Benchmark for Ba3In2O6 (I4/mmm)

### Lattice constant a
| source | value | notes |
|---|---|---|
| measured | 4.192 Å | diffraction |
| measured | 4.187 Å | diffraction |
| DFT (r2SCAN) | 4.203 Å | calculated |
| hybrid DFT (HSE06) | 4.193 Å | calculated |
| DFT (PBEsol) | 4.188 Å | calculated |

### Lattice constant c
| source | value | notes |
|---|---|---|
| measured | 21.689 Å | diffraction |
| measured | 21.704 Å | diffraction |
| hybrid DFT (HSE06) | 21.63 Å | calculated |
| DFT (r2SCAN) | 21.65 Å | calculated |
| DFT (PBEsol) | 21.49 Å | calculated |

### Band gap
| source | value | notes |
|---|---|---|
| measured | 2.8 eV | tetragonal, powder |
| MS1 | 1.13 eV | calculated |
| DFT (LDA) | 0.90 eV | calculated |
| DD-RSH-CAM with spin-orbit coupling | 3.10 eV | calculated |
| HSE12 | 2.53 eV | calculated |
| DFT (PBEsol) | 0.95 eV | calculated |
| PBE0 | 2.90 eV | calculated |
| mBJ | 2.55 eV | calculated |
| optB86b-vdW | 0.95 eV | calculated |
| hybrid DFT (HSE06) | 2.10 eV | calculated |
| r2SCANh | 2.02 eV | calculated |
| GW (G0W0 from HSE06) | 2.27 eV | calculated |
| GW (G0W0 from r2SCAN) | 2.51 eV | calculated |
| TASK | 2.09 eV | calculated |
| LAK | 1.47 eV | calculated |